Simulation summary

GGA-PBEsol predicts that NaScS2 in P-3m1 has a static ε_r of 15.9.

rigid-ion Morse (force field) gives rutile GeO2 in P42/mnm (+2.25% shear strain between [001] and [110]) a lowest ω_opt(Γ) (< 0 if imaginary) of 215.0 cm⁻¹.

HSE gives MgBeGe₂P₄ in I4̄ (-2% biaxial strain in the (110) plane) a computed E_gap of 1.67 eV.

HSE gives Mg2SSe in R-3m (-2% biaxial strain in the (0001) plane) a computed E_gap of 2.78 eV.

MACE-MPA-0 (machine-learned potential) gives Co₃InC in Pm3̄m a highest zone-center phonon frequency of the computed cell of 555.1 cm⁻¹.

r2SCAN+D3(BJ) gives zinc-blende MgSe in F-43m (+2.4% biaxial strain in the (111) plane, other dimensions held) a static ε_r of 6.9.

SevenNet-0 (machine-learned potential) gives Sr₂Mg₃O₅ in Immm a V/N of 13.3 A^3/atom.

HSE predicts that RuTi₃CN in Amm2 has a lowest ω_opt(Γ) (< 0 if imaginary) of -57.04 cm⁻¹.

GGA-PBEsol predicts that β-cristobalite SiO₂ in I4̄2d (+2.4% shear strain between [110] and [001]) (remark: doubtful: two programs disagree under PBEsol) has a κ_L (⊥ c, 300 K) of 8.544 W/m·K, a lattice thermal conductivity in the c direction at 300 K of 8.082 W/m·K and an average lattice thermal conductivity of the isotopically pure crystal at 300 K of 8.403 W/m·K. Experimentally, unstrained SiO2 (P3121) has a thermal conductivity of 10.4 W/(m K) (single crystal, along c, 300 K, TPRC recommended value from compiled measurements). Experimentally, unstrained SiO2 (phase not stated) has a thermal conductivity of 6.19 W/(m K) (single crystal, in the basal plane, 323 K).

GGA-PBEsol predicts that HfSeH2 in Pmn21 (-2% uniaxial strain along [100]) (remark: without LO-TO splitting) has a highest-frequency Γ mode without LO–TO splitting of 1463 cm⁻¹.

revM11 predicts that In3Al3Sb2As4 in P3m1 (at 1 GPa) has a computed direct gap E_g,dir of 5.004 eV.

GGA-PBEsol gives Ba₂TiTaO₆ in P4/mmm a bulk modulus B_0 of 180 GPa.